Computed values

PBEsol run on TiPtSi2 [Pmn21], (010) surface, 5.5 Å film finished: work function = 4.15 eV
PBE run on β-MoSi2 [P6_222], (0001) slab, 6.6 Å thick film finished: work function = 4.18 eV; vs experiment: MoSi2 (I4/mmm): work function 4.5 eV
r²SCAN run on TiSi2, (001) thin film, approximately 11 Å thick, with Zr on the outermost Ti sites finished: work function = 3.23 eV
WC run on SrPd2As2 [P4/nmm], (100) surface, 6.7 Å film finished: work function = 3.85 eV
PBE run on PdNiGe2 [Pmn2_1], (100) slab, 3.5 Å thick film finished: work function = 4.81 eV
PBEsol run on rock-salt TaC [Fm-3m], (110) surface, 7.9 Å film finished: work function = 4.11 eV; vs experiment: TaC (Fm-3m): work function 3.93 eV (298 K)
PBE+D3(BJ) run on 1T-TaS2 [P-3m1], 2D sheet, thickness 1 layer finished: work function = 5.03 eV; vs experiment: TaS2 (P-3m1): work function 5.2 eV
RPBE run on hexagonal close-packed Pt, (11-20) slab, 8.3 Å thick film finished: work function = 4.92 eV; vs experiment: Pt (phase not stated): work function 5.7 eV (typical value)
PBE run on MnP-type ZrTe, (100) slab, 7.4 Å thick film finished: work function = 4.46 eV
PBEsol run on Na2MgSn [P6_3/mmc], (10-10) slab, 13.0 Å thick film finished: work function = 3.29 eV
LDA run on WMoAs2I2 [Pm], 2D sheet, thickness 1 layer (remark: doubtful) finished: work function = 3.39 eV
PBEsol run on CrFeAs [P4/nmm], (100) surface, 5.4 Å film (remark: doubtful) finished: work function = 4.53 eV
r²SCAN run on TiCrAlC [P-3m1], (10-10) slab, 12.8 Å thick film (remark: doubtful) finished: work function = 3.71 eV
revPBE run on WTe2, Bi substituting for W in a sheet, under -0.75% of biaxial strain in its plane, 14.3% Bi finished: work function = 4.22 eV
PBE run on YCu [Pm-3m], (110) surface, 9.8 Å film finished: work function = 3.22 eV
PBEsol run on TaW2, (10-10) thin film, approximately 8 Å thick, {211} in cubic notation, with niobium replacing the outermost tungsten finished: work function = 3.65 eV